DFT results

PBEsol run on TaMo (Cmmm), neutral Ta vacancy, 32-atom cell, Ta-rich finished: formation enthalpy = 3.79 eV
rSCAN run on orthorhombic CaC2 (#63) finished: computed bandgap energy = 0.00 eV
HSE06@PBE run on orthorhombic ordered Sn0.5Ge0.25Si0.25O2 (#35) finished: computed largest Eg near the Fermi energy = 2.943 eV, computed gap between the highest occupied and lowest unoccupied levels = 2.943 eV
PBE run on monoclinic Mg4Zn3O7 (#12), (100) slab, 9.5 Å film finished: surface energy per unit area = 1.13 J m-2
PBEsol run on monoclinic ordered Sc0.25Ga0.25Al0.5N (#10) (remark: doubtful: it includes the strain energy of another functional's geometry) finished: formation energy referenced to the R-3m phases of ScAlN2 and GaAlN2 = 10.08 meV atom⁻¹
HSE06 run on hexagonal InAlO3 (#194), (10-10) slab, 5.6 Å film finished: valence band maximum below the vacuum level = 7.09 eV
PBEsol run on rhombohedral ordered NaTa0.5Nb0.5O3 (#146) finished: computed bandgap energy = 2.60 eV
WC run on Ti2SiGe (C2/m), neutral Ge vacancy, under +2.4% of biaxial strain in the (001) plane (on the ordered crystal's own axes), 36-atom cell, from the pure elements (remark: doubtful: it includes the strain energy of another functional's geometry) finished: formation enthalpy = 1.67 eV
PBEsol run on L12 NiAu3 (Pm-3m), (111) surface, 4.6 Å film finished: computed bandgap energy = 0.00 eV
PBEsol run on hexagonal WSi2 (P6222) finished: volume = 13.4 Å^3/atom; vs experiment: WSi2 (I4/mmm): volume 13.48 Å³/atom (diffraction)
PBE+D3(BJ) run on HfZrSe4 (P-3m1) finished: lattice parameter a = 3.728 angstrom, c-axis lattice parameter = 24.23 angstrom
PBE run on rhombohedral ordered Cd0.5Zn0.5S (#160), (11-20) slab, 6.0 Å film finished: electron affinity = 3.97 eV
WC run on monoclinic Tl3AsSe2S (#8), (010) slab, 4.8 Å film (remark: doubtful: it includes the strain energy of another functional's geometry) finished: surface energy per unit area = 0.29 J m-2
PET-OMat-S (machine-learned potential) run on orthorhombic TiWSi4 (#22) finished: compression modulus = 179 GPa
optB88-vdW run on monoclinic TiGeO4 (#14), (001) slab, 9.8 Å film (remark: doubtful: it includes the strain energy of another functional's geometry) finished: surface energy per unit area = 1.33 J m-2
RPBE+D3 run on cubic AlSb, (110) slab, 13.1 Å film finished: valence band maximum below the vacuum level = 4.76 eV; vs experiment: ionisation energy 5.22 eV ((110) face)
PET-MAD-S 1.6 (machine-learned potential) run on orthorhombic ordered Cd0.8Zn0.2Te (#44), (100) slab, 9.2 Å film finished: surface energy per unit area = 0.28 J m-2
optB88-vdW run on rock-salt TlBr (Fm-3m), (001) surface, 13.5 Å film finished: electron affinity = 2.94 eV
PBEsol run on In2GaAlP4 (Cm), (010) surface, 4.0 Å film finished: electron affinity = 3.81 eV
HSE06@PBE run on W2SSe3 (Pmn21), sheet, 3 layers (remark: doubtful) finished: valence band maximum below the vacuum level = 5.46 eV
LDA run on Ni2GeSi (P21/m), (010) surface, 8.4 Å film finished: computed bandgap energy = 0.00 eV
LDA run on cubic spinel ZnGa2O4, neutral V_Ga, 28-atom cell, from the pure elements (remark: doubtful: it includes the strain energy of another functional's geometry) finished: formation enthalpy = 9.85 eV
PBE run on LiF (Fm-3m), (110) surface, 7.2 Å film finished: surface energy per unit area = 0.76 J m-2; vs experiment: LiF (Fm-3m): surface energy 0.34 J/m² (experimental)
LDA run on tetragonal SnPbO2 (#99) finished: volume = 17.6 Å^3/atom
SCAN run on Zr3NbN4 (I4/mmm) finished: density of states N(E) averaged over approximately EF ± 0.4 eV = 0.393 states/eV per atom
PBEsol run on triclinic Sr5Sb2PO12 (#2) finished: computed bandgap energy = 0.00 eV
HSE06 run on triclinic In3As2Sb (#1), neutral V_In (site 5 of 6), 24-atom cell finished: computed gap between the highest occupied and lowest unoccupied levels = 0.000 eV, total spin moment per cell = 1 Bohr magnetons, maximum local spin moment = 0.210 Bohr magnetons
r2SCAN run on Cu3Sn2Bi (P-3m1), As substituting for Sn (site 1 of 2), 25% As finished: density of states N(E) averaged over approximately EF ± 0.4 eV = 0.369 states/eV per atom
PBEsol run on Heusler LiAg2In, neutral V_Li, 32-atom cell, from the pure elements finished: formation enthalpy = 1.56 eV
revPBE+D3 run on GeSiO4 (P21/c), (010) surface, 6.6 Å film finished: electron affinity = 5.34 eV
LDA run on hexagonal TaWS4 (#187) finished: density of states N(E) averaged over approximately EF ± 0.4 eV = 0.350 states/eV per atom
PBE run on Cu2CdSnO4 (C2/m), Zn substituting for Cu, 25% Zn finished: computed gap between the highest occupied and lowest unoccupied levels = 0.000 eV